DFT results

Sr₂FeCoO₆ (space group P4/mmm, tetragonal) | PBEsol | V/N 10.8 Å3/atom
ordered Ba₀.₅Sr₀.₅TiO₃ (space group Fm3̄m, cubic), -2.4% biaxial strain in the (001) plane | rigid-ion Morse (force field) | elastic strain energy 11.17 meV atom⁻¹ | mean in-plane stress (negative in compression) -6.217 GPa
Al2PAs (space group Cm) | MACE-MPA-0 (machine-learned potential) | V/N 21.9 Å3/atom
MgRe₄O₈ (space group R3̄m, rhombohedral) | MS2 | density of states N(E) averaged over approximately E_F ± 0.4 eV 0.233 states/eV per atom
ordered BiSbSe₁.₅Te₁.₅ (space group R3m, rhombohedral) | PBE+D3(BJ) (remark: doubtful: the gap is so narrow that the bands may be inverted) | electron band mass 0.12 m₀
ordered InTe₀.₅S₀.₅ (space group R3̄m, rhombohedral) | PW91 | density of states N(E) averaged over approximately E_F ± 0.2 eV 0.485 states/eV per atom | average Fermi velocity 7.254 10⁵ m/s
MgBa2TeO6 (space group Fm-3m), on the lattice of MgPb2TeO6 | PBE | electron band mass 0.35 m₀
L21 NiCo₂Ge | MACE-MPA-0 (machine-learned potential) | G_VRH 40.25 GPa | E_VRH 114.0 GPa | elastic stiffness c11 230.2 GPa | elastic stiffness c12 222.0 GPa | elastic stiffness c44 115.2 GPa | Voigt-Reuss-Hill Poisson ratio ν_VRH 0.415
Ru₃Ga (space group P6₃/mmc, hexagonal) | PBEsol | highest spin moment of any atom 0.000 μB
skippenite (Bi₂Se₂Te) | r2SCAN+rVV10 | V/N 30.8 Å3/atom [measured: volume = 29.43 Å³/atom (diffraction)]
ordered Al₀.₅Ga₀.₅P (space group P4̄m2, tetragonal) | GFN1-xTB (tight binding) | V/N 21.9 Å3/atom
palladium diselenide (PdSe₂) (space group Pa3̄, cubic) | r2SCAN+rVV10 | density of states N(E) averaged over approximately E_F ± 0.4 eV 0.561 states/eV per atom
LaAgO₂ (space group P6₃/mmc, hexagonal), at 5 GPa | PBE | lowest optical-branch frequency at the BZ center (negative for an imaginary mode) 11.20 cm⁻¹ | ⟨ε_∞⟩ 4.840 | n_∞ (orientational average) 2.200
BaSrTi2S6 (space group P-6m2) | SevenNet-l3i5 (machine-learned potential) | V/N 22.8 Å3/atom
GeBiInSe₄, 2D form | PBEsol (remark: doubtful) | CBM depth below vacuum 5.68 eV
Ca₃Pb (space group Pm3̄m, cubic), +1.6% uniaxial strain along [001], other dimensions held | PBEsol (remark: doubtful) | density of states N(E) averaged over approximately E_F ± 0.2 eV 0.293 states/eV per atom
Ca2LaGeP (space group P4mm) | PBEsol | density of states N(E) averaged over approximately E_F ± 0.2 eV 0.233 states/eV per atom
YIn₄N₅ (space group C2/m, monoclinic), on the lattice of YSc4N5 | r2SCAN | theoretical band-gap energy 1.34 eV
palladium (Pd) (space group Cmcm, orthorhombic) | PBEsol | density of states N(E) averaged over approximately E_F ± 0.2 eV 1.593 states/eV per atom | average Fermi velocity 3.241 10⁵ m/s | E − E_fcc 167.7 meV atom⁻¹
CoPt₂Ni₂ (space group Imm2, orthorhombic) | PET-OMat-S (machine-learned potential) | V/N 13.0 Å3/atom
Ba₂TiRuO₆ (space group P4/mmm, tetragonal) | MACE-MPA-0 (machine-learned potential) (remark: without LO-TO splitting) | maximum zone-center phonon frequency (no LO-TO splitting) 561 cm⁻¹
SrHfZn₂ (space group P4/mmm, tetragonal), -2% uniaxial strain along [001] | PBEsol | density of states N(E) averaged over approximately E_F ± 0.2 eV 0.631 states/eV per atom | elastic strain energy 2.196 meV atom⁻¹ | σ (uniaxial, tension positive) -1.454 GPa
ordered Zr₀.₅Ti₀.₅Ge (space group Pmmn, orthorhombic), at 3 GPa | PBEsol | density of states N(E) averaged over approximately E_F ± 0.2 eV 0.389 states/eV per atom
CuPt-ordered Ga₀.₅Al₀.₅As | GFN1-xTB (tight binding) | lowest optical-branch frequency at the BZ center (negative for an imaginary mode) 44.18 cm⁻¹
AuAlSn₂ (space group P3̄m1, trigonal) | r2SCAN (remark: doubtful: it includes the strain energy of another functional's geometry) | enthalpy of formation -0.05 eV per atom
ordered Ge₂.₅Si₀.₅N₄ (space group I4̄, tetragonal) | PBEsol | static dielectric constant 11.7
bcc wolfram, -1% biaxial strain in the (001) plane | PBEsol | crystal density 19.63 g/cm^3 | average nearest-neighbor distance 2.724 Å | shortest W–X distance (X in the first shell) 2.724 Å | d_max from W to its first coordination shell 2.724 Å | ε_zz (z normal to the (001) plane) 0.897 % [measured: unstrained W (cubic, Im-3m): density = 19.3 g/cm³]
FeCo2MnNi4 (space group P-4m2) | PBEsol | total magnetic moment per atom 1.33 μB per atom
Cu₂MnHfS₄ (space group I4̄2m, tetragonal) | MACE-MPA-0 (machine-learned potential) (remark: not the ground state) | V/N 20.6 Å3/atom
ordered Cd₀.₅Zn₀.₅S (space group R3m, rhombohedral) | PBEsol+D3 | elastic stiffness c33 131.4 GPa | elastic stiffness c44 20.91 GPa | Voigt-Reuss-Hill Poisson ratio ν_VRH 0.362 | polycrystalline longitudinal elastic wave velocity v_l 4.829 km/s | transverse acoustic velocity v_T in polycrystalline form 2.243 km/s | Debye temperature from elastic constants 270.1 K
ScVW (space group Imma, orthorhombic) | PET-OMat-S (machine-learned potential) | G_VRH 28.54 GPa | E_VRH 79.49 GPa | Voigt-Reuss-Hill Poisson ratio ν_VRH 0.393 | polycrystalline longitudinal elastic wave velocity v_l 4.303 km/s | transverse acoustic velocity v_T in polycrystalline form 1.809 km/s | Debye temperature from elastic constants 233.4 K
MoSeTe (space group P6₃mc, hexagonal), +1.5% biaxial strain in the (0001) plane | rev-vdW-DF2 | cell parameter a 3.476 Å | c-axis length 13.44 Å | crystal density 7.144 g/cm^3 | average nearest-neighbor distance 2.623 Å | shortest Se–X distance (X in the first shell) 2.565 Å | d_max from Se to its first coordination shell 2.565 Å